r2SCAN+rVV10 predicts that tetragonal FePt(001)/tetragonal SrWO4(001) has a shortest nearest-neighbor distance across the interface of 1.97 Å and an interfacial dipole shift of 0.936 eV. dielectric-dependent PBE0 gives a-Hf0.9Lu0.1O1.95/GaN (remark: a learned potential made the glass) a theoretical E_g of the dielectric of 6.19 eV. r2SCAN+rVV10 gives Pm-3m LaCd(110) on P4/nmm WO3(001), fit 2 a shortest nearest-neighbor distance across the interface of 2.24 Å and an interfacial dipole shift of -2.73 eV. r²SCAN predicts that L12 TiAl3 in Pm-3m has a bulk modulus of 116 GPa. Experimentally, TiAl3 (I4/mmm) has a bulk modulus of 97 GPa (ultrasonic pulse echo). r²SCAN gives the (10-12) Lu5Ge3 surface in P63/mcm a specific surface energy of 1.31 J m-2. r2SCAN+rVV10 predicts that hexagonal InGaO3(10-12)/tetragonal Na2HgO2(001) has a work of separation W_sep of 0.567 J m-2, a shortest nearest-neighbor distance across the interface of 2.31 Å and an interfacial dipole shift of 1.97 eV. HSE06 + SOC predicts that an InP/InPSb (Sb fraction 0.125) heterostructure on InP(001) has a band offset CBM(InP0.875Sb0.125) − CBM(InP) of -0.0944 eV, a band offset VBM(InP) − VBM(InP0.875Sb0.125) of -0.365 eV, a theoretical bandgap of InP of 1.38 eV and a theoretical bandgap of InP0.875Sb0.125 of 0.925 eV. r2SCAN+rVV10 with HSE06 band edges gives TiO2(112) [I41/amd] on a ReO3-type ScF3(110) substrate a band offset VBM(TiO2) − VBM(ScF3) of 2.40 eV and a band offset CBM(TiO2) − CBM(ScF3) of -2.80 eV. r2SCAN+rVV10 gives hexagonal Sc5Ge3(0001)/body-centered cubic W(111) a work of separation W_sep of 4.46 J m-2, a shortest nearest-neighbor distance across the interface of 2.72 Å and a CPD of -1.74 eV. r2SCAN+rVV10 predicts that cubic TiRu(110)/trigonal B2O3(01-11) has a shortest nearest-neighbor distance across the interface of 2.05 Å and an interfacial dipole shift of 0.230 eV. r2SCAN+rVV10 gives body-centered cubic Nb(111)/orthorhombic PbBr2(001) (remark: this method failed a lab check: work of separation) a work of separation W_sep of 1.52 J m-2. r2SCAN+rVV10 predicts that orthorhombic Ge2ON2(100)/monoclinic LuNbO4(110) has a work of separation W_sep of 2.07 J m-2, a shortest nearest-neighbor distance across the interface of 1.76 Å and an interfacial dipole shift of 4.08 eV. r2SCAN+rVV10 gives tetragonal MgH2(110)/cubic InP(110) a work of separation W_sep of 0.474 J m-2, a shortest nearest-neighbor distance across the interface of 1.44 Å and an interfacial dipole shift of -0.539 eV. r2SCAN+rVV10 predicts that P4mm BaTiO3(100) on I-42d AgInTe2(001) has a work of separation W_sep of 0.404 J m-2, a shortest nearest-neighbor distance across the interface of 2.23 Å and an interfacial dipole shift of -1.54 eV. r2SCAN+rVV10 predicts that tetragonal TaO2(100)/NaCl-type PaAs(100) has a work of separation W_sep of 1.61 J m-2, a shortest nearest-neighbor distance across the interface of 2.08 Å and a CPD of 0.951 eV. r2SCAN+rVV10 with HSE06 band edges predicts that Fm-3m Ag(111) on Pnma GdGaO3(100) (remark: this method failed a lab check: a barrier's change between two metals on one substrate; 4f levels left out) has a Schottky barrier Φ_n of 1.89 eV and a Schottky barrier Φ_p of 3.94 eV. r2SCAN+rVV10 with HSE06 band edges predicts that orthorhombic PbO(100) on a tetragonal Ba2PbO4(110) substrate has a band offset VBM(PbO) − VBM(Ba2PbO4) of 0.934 eV and a band offset CBM(PbO) − CBM(Ba2PbO4) of 1.42 eV. r2SCAN+rVV10 gives Fm-3m Au(111) on Pnma ScAlO3(110) a shortest nearest-neighbor distance across the interface of 2.31 Å and an interfacial dipole shift of 0.997 eV. r2SCAN+rVV10 gives the RuAl(110)–Mo2C(110) (ζ-Fe2N structure) interface a work of separation W_sep of 4.32 J m-2, an interfacial work of adhesion (bounded above by 2γ of the metal) of 4.32 J m-2, a contact angle (CA) of 53.1 degrees and an interfacial separation of 1.88 Å. r2SCAN+rVV10 with HSE06 band edges predicts that an IrO2(110) contact to single-layer HfS2 (remark: this method failed a lab check: a barrier's change between two contacts, against spectra) has a Schottky barrier Φ_n of 0.965 eV and a Schottky barrier Φ_p of 1.09 eV. r2SCAN with HSE06 band edges gives LaSi on InGaAs2(110) (remark: this method failed a lab check: a barrier's change between two contacts on one III–V crystal; this method failed a lab check: a barrier's change between two nitrides or other such compounds on Si or Ge) a Schottky barrier Φ_n of -0.0677 eV and a Schottky barrier Φ_p of 0.587 eV. r²SCAN gives Y7Rh3 in P63mc an average volume per atom of 26.0 Å^3/atom. r²SCAN gives the (331) In2Ge2O7 surface in Fd-3m (remark: may be polar) a specific surface energy of 1.61 J m-2. r²SCAN predicts that a Pd2Si contact to ZnTe(001) has an interface energy of 0.953 J m-2.